When a (11-20) slab of 9R elemental lithium (6.1 Å film) is calculated with r2SCAN (remark: doubtful: it includes the strain energy of another functional's geometry), the γ_surf is 0.48 J m-2. We ran PBEsol on SnSi2Ge3 (space group Cm) and found that its lattice parameter along the a axis is 17.66 Å, its unit cell dimension b is 4.045 Å, its unit cell dimension c is 8.111 Å and its conventional unit cell angle β is 103.3 °. When GdEuO2 (space group R3m, No. 160) is calculated with PBE, the lattice parameter along the a axis is 3.829 Å, the unit cell dimension c is 18.87 Å, the density ρ is 7.096 g/cm^3, the mean nearest-neighbour (NN) spacing is 2.297 Å and the minimum atomic pair distance r_min is 2.242 Å. We ran SevenNet-0 (machine-learned potential) on MoSeTe (space group Pnma, No. 62) (remark: doubtful: it includes the strain energy of another functional's geometry) and found that its ΔHf is -0.43 eV atom⁻¹. We ran PW91 on Mg4CdS5 (space group I-4m2, No. 119) (remark: doubtful) and found that its reciprocal of the direction-averaged inverse hole effective mass is 0.754 m_e. When CuAgO (space group Cmme, No. 67) is calculated with PBE, the density ρ is 6.562 g/cm^3, the mean nearest-neighbour (NN) spacing is 1.936 Å, the lattice parameter along the a axis is 6.051 Å, the unit cell dimension b is 7.452 Å, the unit cell dimension c is 4.207 Å and the average bond length from Cu to its 2 closest atoms is 1.828 Å. We ran PBE0@PBE on a (100) slab of Ga2SeS (space group Pmn21, No. 31) (9.3 Å film) and found that its calculated minimum direct energy gap is 2.970 eV. We ran r2SCAN on Al2B4N3P3 (space group Cm) (remark: doubtful: it includes the strain energy of another functional's geometry) and found that its ΔHf is -0.55 eV atom⁻¹. When a (010) slab of Ga3PAsSb (space group Imm2, No. 44) (4.1 Å film) is calculated with HSE06, the calculated Eg is 1.64 eV. When GeHfSiO6 (space group P2, No. 3) is calculated with rSCAN, the calculated Eg is 4.85 eV. When tin(II) oxide (space group Pbcm, No. 57) is calculated with HSE06@PBE, the calculated Eg is 2.41 eV. As measured, SnO (P4/nmm) has a band gap of 0.7 eV. We ran PBEsol on VTiSi2 (space group Cmmm, No. 65) (remark: doubtful: the k-mesh, or the interpolation on it, may be too coarse) and found that its electronic density of states near the Fermi level (within about 0.2 eV) is 0.638 states/eV per atom. When Zn substituting for Cu (site 4 of 4) in CuI (space group R3m) (6.25% Zn) is calculated with PBEsol (remark: doubtful: the moment doesn't fit the electron count, so bands are partly filled on this k-mesh), the total spin magnetic moment of the cell is 0.589 μ_B and the maximum spin magnetic moment on a single atom is 0.159 μ_B. We ran revPBE on a (111) slab of L12 TiZn3 (space group Pm-3m, No. 221) (4.5 Å film) and found that its workfunction is 3.71 eV. We ran PBEsol on Cu4OS (space group P-43m, No. 215) and found that its me* is 0.18 m_e. We ran PBE on a Va_N (q = 0) center in Hf2TiCN2 (space group I4/mmm, No. 139) (30-atom cell, from the pure elements) (remark: doubtful) and found that its defect formation energy is 3.25 eV. We ran PW91 on a (100) slab of Ga2Al3Sb5 (space group C2, No. 5) (19.4 Å film) and found that its E_vac − E_CBM is 3.92 eV. When SiGeO4 (space group F-43m) is calculated with PBEsol, the density ρ is 2.412 g/cm^3, the mean nearest-neighbour (NN) spacing is 1.628 Å, the average bond length from Si to its 4 closest atoms is 1.611 Å and the average bond length from Ge to its 4 closest atoms is 1.716 Å. We ran LDA on a Te_Ge (q = 0) center in alpha-germanium(II) telluride (32-atom cell) and found that its calculated HOMO-LUMO gap is 0.000 eV. When a Va_In (q = 0) center (site 3 of 3) in ScIn3O6 (space group R3, No. 146) (30-atom cell) is calculated with PBE, the calculated largest spacing between adjacent energy levels near the Fermi level is 1.728 eV and the calculated HOMO-LUMO gap is 0.000 eV. When SnGeSi2O8 (space group P1, No. 1) is calculated with SevenNet-l3i5 (machine-learned potential), the ΔHf is -2.11 eV atom⁻¹. When a (010) slab of ScInN2 (space group C2/m, No. 12) (4.8 Å film) is calculated with WC, the workfunction is 3.85 eV. We ran PBEsol on Al4As3P (space group P-43m, No. 215) and found that its reciprocal of the direction-averaged inverse hole effective mass is 0.258 m_e, its shear modulus (VRH average) is 41.01 GPa, its Young's modulus E in the Hill approximation is 104.2 GPa, its highest zone-center phonon frequency of the computed cell is 395.2 1/cm, its excess enthalpy over a mechanical mixture of F-43m AlP and F-43m AlAs is 4.774 meV/atom and its Voigt-Reuss-Hill Poisson ratio ν_VRH is 0.271. We ran PET-OMat-S+D3(BJ) (machine-learned potential) on a neutral Al-on-Se antisite in Al2SeS (space group P-6m2) (32-atom cell, from the pure elements) and found that its defect formation energy is 3.60 eV.